formula  space group  system  functional  remark  result  observed
N5ScZr4  No. 87  (110)-oriented surface, 20.3 Å thick film  TASK  -  work function 1.2 eV  -
GeP3SbSiZn2  No. 1  -  LDA  -  transverse speed of sound in a polycrystal 3.305 km/s; elastic Debye temperature 399.0 K  -
GdNi2  Fd-3m  neutral Gd vacancy, 24-atom cell  PBEsol+DMFT  -  largest lasting moment of a d shell in the paramagnet 0.133 μB; largest instantaneous moment of a d shell 1.024 μB  -
Cu2MgSnTe4  No. 111  Sb_Te defect, 1 out of 16  PET-OMAD-S (machine-learned potential)  -  substitution energy 0.9 eV  -
Ca3Pd2  R-3  Hf substituting for Ca (14-fold site), 1 in 18  PBEsol  -  density of states within about 0.4 eV of the Fermi level 0.450 states/eV per atom  -
PdPtSi4  No. 43  -  PBEsol  -  formation energy -0.4 eV per atom  -
VSnGe  P3212  -  PET-OMat-S (machine-learned potential)  -  transverse speed of sound in a polycrystal 2.885 km/s; elastic Debye temperature 370.0 K  -
As6LaY5  No. 12  neutral He_i defect, simulation box of 36 atoms  r2SCAN  -  largest shift of a host atom 0.083 Å  -
GaN4Sc2Y  No. 160  neutral Y_Sc defect (site 3 of 4), 48 atoms per supercell, pure elements as reference  r²SCAN+D3(BJ)  -  formation energy 0.6 eV  -
Fe2Ge3  No. 116  neutral Va_Ge defect (4-fold site), simulation box of 40 atoms  r²SCAN+rVV10  doubtful: the cells may be in different spin or electronic states, so their differences needn't come from the stated change  computed gap between filled and empty levels 0.000 eV  -
D022 TiAl3  I4/mmm  Sn substituting for Ti, 1 in 9  MACE-MPA-0 (machine-learned potential)  -  substitution energy 3.2 eV  -
NbSbTi2  No. 123  (110)-oriented surface, 4.9 Å thick film  r2SCAN  -  mean distance to the nearest neighbour 2.692 Å; distance between the film's outermost nuclei 3.365 Å; shortest distance between two atoms 2.598 Å  -
MnScSi  No. 129  (100)-oriented surface, 3.7 Å thick film  r2SCAN  -  magnetic moment 1.0 μB per atom  -
Sr3In2P4  Pnnm  (001) surface, 8.6 Å film  PBEsol  -  ionization energy 3.9 eV  -
Ta4CoSi  P4/mcc  neutral Ta vacancy, 24-atom cell, from the pure elements  HSE06  doubtful: it includes the strain energy of another functional's geometry  formation energy 4.2 eV  -
CoIrTi6  No. 139  (100)-oriented surface, 4.3 Å thick film  PBEsol  -  surface energy 2.0 J/m²  -
6R-TaSe2  R3m  -  vdW-DF2  -  density of states within about 0.4 eV of the Fermi level 0.573 states/eV per atom  -
Hf3NbV8  No. 8  neutral Va_V defect (site 2 of 4), 36 atoms per supercell, pure elements as reference  r2SCAN  -  formation energy 1.8 eV  -
Al5Ga4Zn  No. 10  (110)-oriented surface, 6.1 Å thick film  HSEsol  -  work function 4.4 eV  -
Rb2K2BeAs2  -  (11-20) film, about 8 Å thick (on the ordered crystal's own axes), with Fe for the outermost Be  HSE06  -  computed band gap 0.7 eV  -
Cu2SiS3  Cmc21  Pd substituting for Cu, 1 in 12  DD-r²SCANH  -  computed widest gap near the Fermi level 1.303 eV; computed gap between filled and empty levels 1.303 eV; net spin moment of the cell 1 μB; largest spin moment on one atom 0.529 μB  undoped Cu2SiS3 (Cc): band gap = 2.56 eV (powder)
Pt4CuGa  C2/m  (100) surface, 5.5 Å film  PBEsol  -  surface energy 2.0 J/m²  -
Cu2KNbSe4  No. 6  Ni_Cu defect (site 2 of 2), 1 out of 8  PBEsol  -  net spin moment of the cell 1 μB; largest spin moment on one atom 0.535 μB  -
BaFe2O6Sr2  No. 139  (101)-oriented surface, 3.8 Å thick film  HSE06  not the ground state  largest spin moment on one atom 3.881 μB  -